Calculated properties

Crystal & Symmetry & Method & Remark & Result & measured \\
\hline
Sc3TaO7 & C2221 & DFT (PBEsol) & - & crystal density 5.587 g cm⁻³; average nearest-neighbor distance 2.015 Å; length of lattice vector a 7.205 Å; b 9.991 Å; lattice parameter c 7.065 Å; mean separation ⟨d⟩ between scandium and its 6 closest neighbors 2.177 Å & - \\
monoclinic Sb4Se3S3 & Cm, No. 8 & PBE+D3(BJ) & - & crystal density 5.448 g cm⁻³; average nearest-neighbor distance 2.723 Å; length of lattice vector a 18.67 Å; b 3.952 Å; lattice parameter c 6.835 Å; angle between the a and c axes of the conventional cell 97.55 ° & - \\
hexagonal Zr6CoGa2 & P-62m, No. 189 & DFT (PBEsol) & - & crystal density 7.192 g cm⁻³; average nearest-neighbor distance 2.732 Å; length of lattice vector a 7.753 Å; lattice parameter c 3.308 Å; mean separation ⟨d⟩ between gallium and its 11 closest neighbors 2.979 Å & - \\
monoclinic Mo2Sn2S5Se3 & Cm, No. 8 & rev-vdW-DF2 & - & crystal density 5.054 g cm⁻³; average nearest-neighbor distance 2.470 Å; length of lattice vector a 24.06 Å; b 3.494 Å; lattice parameter c 6.682 Å; angle between the a and c axes of the conventional cell 104.8 ° & - \\
Ti2HfSnS8 & C222 & DFT (PBE) & - & crystal density 3.786 g cm⁻³; average nearest-neighbor distance 2.420 Å; length of lattice vector a 7.054 Å; b 11.52 Å; lattice parameter c 7.012 Å; mean separation ⟨d⟩ between tin and its 6 closest neighbors 2.540 Å & - \\
rhombohedral LuScGaAlO6 & R3, No. 146 & DFT (PBE) & - & crystal density 6.324 g cm⁻³; average nearest-neighbor distance 1.967 Å; mean separation ⟨d⟩ between scandium and its 6 closest neighbors 2.137 Å & - \\
monoclinic ZrSi2N4 & P21/m, No. 11 & DFT (PBE) & - & crystal density 3.824 g cm⁻³; average nearest-neighbor distance 1.790 Å; length of lattice vector a 7.968 Å; b 3.073 Å; lattice parameter c 7.995 Å; angle between the a and c axes of the conventional cell 115.5 ° & - \\
triclinic Ba2NaAgCu2O4 & P-1, No. 2 & DFT (PBE) & - & crystal density 5.243 g cm⁻³; average nearest-neighbor distance 2.059 Å; length of lattice vector a 5.532 Å; mean separation ⟨d⟩ between silver and its 2 closest neighbors 2.108 Å; mean separation ⟨d⟩ between sodium and its 2 closest neighbors 2.325 Å & - \\
rhombohedral Sn8Sb4BrCl3 & R-3m, No. 166 & DFT (PBE) & - & crystal density 5.411 g cm⁻³; average nearest-neighbor distance 3.105 Å; length of lattice vector a 8.970 Å; lattice parameter c 21.45 Å; mean separation ⟨d⟩ between chlorine and its 6 closest neighbors 3.216 Å; mean separation ⟨d⟩ between bromine and its 6 closest neighbors 3.240 Å & - \\
cubic AlIn3N4 & Pm-3m, No. 221 & DFT (PBEsol) & - & crystal density 7.587 g cm⁻³; average nearest-neighbor distance 2.270 Å; length of lattice vector a 4.540 Å; mean separation ⟨d⟩ between aluminum and its 6 closest neighbors 2.270 Å; mean separation ⟨d⟩ between indium and its 6 closest neighbors 2.270 Å & - \\
MoW2O9 & Cmmm & r2SCAN meta-GGA & - & crystal density 5.638 g cm⁻³; average nearest-neighbor distance 1.898 Å; length of lattice vector a 7.383 Å; b 12.78 Å; lattice parameter c 3.795 Å; mean separation ⟨d⟩ between tungsten and its 6 closest neighbors 1.900 Å & - \\
orthorhombic Ag6Pb6Au2BiSb & Amm2, No. 38 & DFT (PBEsol) & - & crystal density 11.41 g cm⁻³; average nearest-neighbor distance 2.923 Å; length of lattice vector a 8.889 Å; b 9.230 Å; lattice parameter c 9.276 Å; mean separation ⟨d⟩ between antimony and its 6 closest neighbors 3.206 Å & - \\
rhombohedral CsKGe2I6 & R3m, No. 160 & r2SCAN meta-GGA & - & crystal density 4.024 g cm⁻³; average nearest-neighbor distance 2.990 Å; length of lattice vector a 8.366 Å; lattice parameter c 22.03 Å; mean separation ⟨d⟩ between cesium and its 12 closest neighbors 4.294 Å; mean separation ⟨d⟩ between potassium and its 12 closest neighbors 4.324 Å & - \\
tetragonal AlIn2GaAs4 & P-42m, No. 111 & DFT (PBEsol) & - & crystal density 5.119 g cm⁻³; average nearest-neighbor distance 2.512 Å; length of lattice vector a 5.871 Å; lattice parameter c 5.892 Å; mean separation ⟨d⟩ between indium and its 4 closest neighbors 2.611 Å; mean separation ⟨d⟩ between aluminum and its 4 closest neighbors 2.478 Å & - \\
cubic Nb3Cd & Pm-3n, No. 223 & DFT (PBEsol) & - & crystal density 9.066 g cm⁻³; average nearest-neighbor distance 2.694 Å; length of lattice vector a 5.233 Å; mean separation ⟨d⟩ between cadmium and its 12 closest neighbors 2.925 Å & - \\
monoclinic Ta2NbVO10 & Pm, No. 6 & r2SCAN meta-GGA & doubtful & crystal density 6.677 g cm⁻³; average nearest-neighbor distance 1.883 Å; length of lattice vector a 6.188 Å; mean separation ⟨d⟩ between vanadium and its 6 closest neighbors 1.902 Å & - \\
monoclinic Ge & C2/m, No. 12 & r2SCAN meta-GGA & - & crystal density 5.073 g cm⁻³; average nearest-neighbor distance 2.440 Å; length of lattice vector a 14.42 Å; b 4.021 Å; lattice parameter c 6.605 Å; angle between the a and c axes of the conventional cell 96.81 ° & Ge (diamond type, Fd-3m): density = 5.35 g/cm³ \\
cubic Sr2TiSnO6 & Fm-3m, No. 225 & DFT (PBE) & - & crystal density 5.586 g cm⁻³; average nearest-neighbor distance 2.151 Å; length of lattice vector a 8.045 Å; mean separation ⟨d⟩ between titanium and its 6 closest neighbors 1.966 Å; mean separation ⟨d⟩ between tin and its 6 closest neighbors 2.056 Å & - \\
orthorhombic Sr2HgBi2 & Ibam, No. 72 & DFT (PBEsol) & - & crystal density 7.590 g cm⁻³; average nearest-neighbor distance 3.104 Å; length of lattice vector a 7.093 Å; b 13.94 Å; lattice parameter c 7.027 Å; mean separation ⟨d⟩ between strontium and its 8 closest neighbors 3.460 Å & - \\
ZrW2N3 & Cmc21 & r2SCAN meta-GGA & - & crystal density 12.83 g cm⁻³; average nearest-neighbor distance 2.189 Å; length of lattice vector a 2.951 Å; b 15.04 Å; lattice parameter c 5.845 Å; mean separation ⟨d⟩ between tungsten and its 6 closest neighbors 2.228 Å & - \\
orthorhombic Sn2SiGeO8 & Immm, No. 71 & DFT (PBE) & - & crystal density 6.040 g cm⁻³; average nearest-neighbor distance 1.881 Å; length of lattice vector a 6.068 Å; b 6.433 Å; lattice parameter c 6.566 Å; mean separation ⟨d⟩ between germanium and its 6 closest neighbors 1.945 Å & - \\
hexagonal CaZn2Pd3 & P6/mmm, No. 191 & DFT (PBE) & - & crystal density 7.438 g cm⁻³; average nearest-neighbor distance 2.687 Å; length of lattice vector a 5.618 Å; lattice parameter c 4.003 Å; mean separation ⟨d⟩ between palladium and its 6 closest neighbors 2.654 Å; mean separation ⟨d⟩ between zinc and its 6 closest neighbors 2.576 Å & - \\
orthorhombic Cr2TaNbO8 & C222, No. 21 & DFT (PBE) & - & crystal density 5.715 g cm⁻³; average nearest-neighbor distance 1.991 Å; length of lattice vector a 5.542 Å; b 9.571 Å; lattice parameter c 5.542 Å; mean separation ⟨d⟩ between niobium and its 6 closest neighbors 1.991 Å & - \\
cubic SrCa3 & Pm-3m, No. 221 & DFT (PBE) & - & crystal density 1.911 g cm⁻³; average nearest-neighbor distance 3.997 Å; mean separation ⟨d⟩ between strontium and its 12 closest neighbors 3.997 Å; mean separation ⟨d⟩ between calcium and its 12 closest neighbors 3.997 Å & - \\
Cd4ZnSe4S & Cm & DFT (PBEsol) & - & crystal density 5.507 g cm⁻³; average nearest-neighbor distance 2.521 Å; length of lattice vector a 13.93 Å; b 4.170 Å; lattice parameter c 10.30 Å; angle between the a and c axes of the conventional cell 119.5 ° & - \\
triclinic Ge2TiSiN4O2 & P1, No. 1 & DFT (PBEsol) & - & crystal density 3.670 g cm⁻³; average nearest-neighbor distance 1.740 Å; length of lattice vector a 5.150 Å; b 5.532 Å; lattice parameter c 5.533 Å; mean separation ⟨d⟩ between silicon and its 4 closest neighbors 1.713 Å & - \\
cubic Ga4AsP3 & P-43m, No. 215 & DFT (PBEsol) & - & crystal density 4.482 g cm⁻³; average nearest-neighbor distance 2.371 Å; length of lattice vector a 5.491 Å; mean separation ⟨d⟩ between arsenic and its 4 closest neighbors 2.420 Å; mean separation ⟨d⟩ between phosphorus and its 4 closest neighbors 2.364 Å & - \\
monoclinic Sn4S5Te3 & Pm, No. 6 & PBE+D3(BJ) & - & crystal density 5.486 g cm⁻³; average nearest-neighbor distance 2.691 Å; length of lattice vector a 6.593 Å; b 3.791 Å; lattice parameter c 12.33 Å; angle between the a and c axes of the conventional cell 90.22 ° & - \\
In4SbAs2P & P-42m & DFT (PBE) & - & crystal density 5.238 g cm⁻³; average nearest-neighbor distance 2.659 Å; length of lattice vector a 6.236 Å; lattice parameter c 6.211 Å; mean separation ⟨d⟩ between arsenic and its 4 closest neighbors 2.687 Å; mean separation ⟨d⟩ between antimony and its 4 closest neighbors 2.797 Å & - \\
rhombohedral ScInAlGaO6 & R3, No. 146 & DFT (PBEsol) & - & crystal density 5.609 g cm⁻³; average nearest-neighbor distance 1.948 Å; length of lattice vector a 5.167 Å; lattice parameter c 13.54 Å; mean separation ⟨d⟩ between indium and its 6 closest neighbors 2.183 Å; mean separation ⟨d⟩ between scandium and its 6 closest neighbors 2.125 Å & - \\
rhombohedral Ga2LaYO6 & R32, No. 155 & DFT (PBE) & - & crystal density 6.519 g cm⁻³; average nearest-neighbor distance 2.061 Å; length of lattice vector a 5.546 Å; lattice parameter c 13.29 Å; mean separation ⟨d⟩ between lanthanum and its 3 closest neighbors 2.366 Å; mean separation ⟨d⟩ between yttrium and its 3 closest neighbors 2.245 Å & - \\
rhombohedral K4ZnP2 & R-3m, No. 166 & r2SCAN meta-GGA & - & crystal density 1.972 g cm⁻³; average nearest-neighbor distance 2.828 Å; length of lattice vector a 5.631 Å; lattice parameter c 26.10 Å; mean nearest-neighbour distance of P 2.194 Å & a = 5.664 Å (single crystal, single-crystal X-ray diffraction) \\